First-principles data

When delafossite CuAlO2 (space group R-3m) is calculated with PBE+U+D3(BJ) (remark: doubtful: it includes the strain energy of another functional's geometry), the energy relative to the R3m phase is -423.1 meV per atom. We ran GGA-PBEsol on cubic diamond (carbon) ([001] axis strained uniaxially by +3%) and found that its frequency of the lowest Γ-point optical mode (negative values denote imaginary frequencies) is 1259 cm⁻¹, its mean clamped-ion dielectric constant is 5.843, its direction-averaged n(0) is 2.417 and its optical birefringence (extraordinary minus ordinary) is 0.076. In experiments on unstrained C (diamond, Fd-3m), the electronic permittivity is 5.7 (from n squared) and the refractive index is 2.42 (average index). In experiments on unstrained C (graphite, P63/mmc), the size of the birefringence is 0.5 (single crystal). We ran r²SCAN on Mo2RuCo (space group P4/mmm, no. 123) and found that its incompressibility is 284 GPa. We ran GGA-PBE on Hf3NbC2N2 (space group Cm, no. 8) ([001] axis strained uniaxially by -3%) and found that its volume per atom is 11.7 Å³ per atom. When ordered GeS0.5Se0.5 (space group Pmc21, no. 26) (-1.5% (001) biaxial strain) is calculated with LDA, the volume per atom is 20.4 Å³ per atom. We ran mBJ on ScLuO3 (space group P-3m1, no. 164) and found that its m_e* is 1.33 m0. When Al2B3N5 (space group C2, no. 5) (+1.5% (001) biaxial strain) is calculated with PET-OMAD-S (machine-learned potential), the energy relative to the unstrained structure is 5.861 meV per atom and the average in-plane stress (tensile positive) is 8.186 GPa. We ran GGA-PBE on zincblende cadmium telluride (at 4 GPa) and found that its volume per atom is 32.8 Å³ per atom. When CdTe (F-43m) at ambient pressure is measured, the volume is 34.01 Å³/atom (diffraction). When YGa2AlP4 (space group Pm) is calculated with GGA-PBE, the calculated minimum vertical band gap is 1.184 eV. When Mg2TiGeO6 (space group R3, no. 146) (at 10 GPa) is calculated with r²SCAN, the a is 4.941 angstrom, the length of lattice vector c is 13.46 angstrom, the calculated density is 4.640 g/cc, the average distance from each atom to its closest neighbor is 1.879 angstrom, the distance from titanium to the closest atom in its first coordination shell is 1.871 angstrom and the longest Ti–neighbour distance in the first coordination sphere is 2.047 angstrom. We ran GGA-PBEsol on delafossite AgInO2 (space group R-3m) (-3.6% biaxial strain in the (10-10) plane, other dimensions held) and found that its frequency of the lowest Γ-point optical mode (negative values denote imaginary frequencies) is 76.29 cm⁻¹. We ran GGA-PBE on Mn3FeGe4 (space group R3) (at 6 GPa) and found that its volume per atom is 12.8 Å³ per atom. We ran LDA on rocksalt silver chloride (space group Fm-3m, no. 225) (uniaxial strain ∥ [001]: +3%, transverse dimensions constant) and found that its calculated minimum vertical band gap is 2.872 eV. Experiment gives unstrained AgCl (Fm-3m) a smallest direct gap of 5.15 eV (single crystal, direct transition at zone centre). When HfPtSi (space group Pnma, no. 62) is calculated with GGA-PBE, the calculated density is 13.62 g/cc, the average distance from each atom to its closest neighbor is 2.574 angstrom, the a is 6.601 angstrom, the unit cell dimension b is 3.911 angstrom, the length of lattice vector c is 7.586 angstrom and the average distance from the Pt site to its 6 nearest neighbors is 2.648 angstrom. As measured, it has a = 6.549, b = 3.883, c = 7.506 Å (diffraction, on the paper's own axes). When W2TiIrO8 (space group Cmm2, no. 35) is calculated with GGA-PBEsol, the volume per atom is 10.9 Å³ per atom. When ordered WS1.5Se0.5 (space group P-3m1, no. 164) is calculated with r²SCAN+D3(BJ), the calculated minimum vertical band gap is 1.158 eV. When cubic perovskite strontium hafnate is calculated with r²SCAN0, the calculated band-gap energy is 6.45 eV. Experiment gives it a band gap of 6.1 eV (cubic perovskite). When alpha-AuO2F6 (at 2 GPa) is calculated with optB88-vdW, the N(E) within ~0.2 eV of E_F is 0.848 states/eV per atom. We ran PW91 on ordered AlP0.25As0.75 (space group Cm, no. 8) and found that its longitudinal wave velocity of the polycrystalline aggregate is 6.249 km s⁻¹, its isotropic aggregate V_S is 3.590 km s⁻¹ and its θ_D from elastic constants is 417.1 K. When magnesium sulfide (MgS) (space group R3m, no. 160) is calculated with PET-OMAD-S (machine-learned potential), the energy relative to the P63mc phase is -1.11 meV per atom. When Li2NiAlO4 (space group C2/m) is calculated with GGA-PBEsol, the a is 9.616 angstrom, the unit cell dimension b is 2.840 angstrom, the length of lattice vector c is 4.851 angstrom, the calculated density is 4.167 g/cc, the average distance from each atom to its closest neighbor is 1.937 angstrom and the cell angle beta (conventional cell) is 100.3 deg. We ran BLYP on an isolated sheet of GeSSe (remark: doubtful) and found that its EA is 5.25 eV. When 3C-SiC (space group F-43m) is calculated with GGA-PBE, the E_form is -0.27 eV/atom. When it is measured, the formation enthalpy is -65.3 kJ/mol, or -0.338 eV/atom (β, cubic, 298 K). When Pb8SSe7 (space group Amm2) (+1% uniaxial strain along [100]) is calculated with rev-vdW-DF2, the axial stress under uniaxial loading (tensile positive) is 1.208 GPa. We ran PET-OMat-S (machine-learned potential) on Co2PtNiGe8 (space group C2/m, no. 12) (ε_biax = +1.6% in the (001) plane, all other strains zero) and found that its energy relative to the unstrained structure is 6.028 meV per atom and its average in-plane stress (tensile positive) is 3.654 GPa. We ran GGA-PBEsol on LiLaVAs2 (space group Pmmm, no. 47) (FM) and found that its N(E) within ~0.4 eV of E_F is 0.622 states/eV per atom, its spin polarization around the Fermi energy is 22.96 % and its maximum spin magnetic moment on a single atom is 1.839 μ_B. We ran PBE+D3(BJ) on V2Pt3SSe9 (space group P3m1, no. 156) and found that its E_form is -0.46 eV/atom. When Na3LiI4 (space group P-43m) is calculated with MS2, the volume per atom is 41.1 Å³ per atom. We ran GGA-PBEsol on TiTa2NbCo8 (space group R3m, no. 160) and found that its volume per atom is 12.1 Å³ per atom. When orthorhombic lead chloride is calculated with r²SCAN+SOC, the calculated band-gap energy is 3.61 eV. In experiments on it, the band gap is 4.86 eV (probably a direct gap, at an unstated temperature, from optical spectra, on microcrystals embedded in NaCl). When Ba3FeIr2O9 (space group P63/mmc) is calculated with PBE+U, the maximum spin magnetic moment on a single atom is 4.210 μ_B. When TiMoS3Se (space group P3m1, no. 156) is calculated with GGA-PBE (remark: doubtful: it includes the strain energy of another functional's geometry), the E_form is -0.96 eV/atom.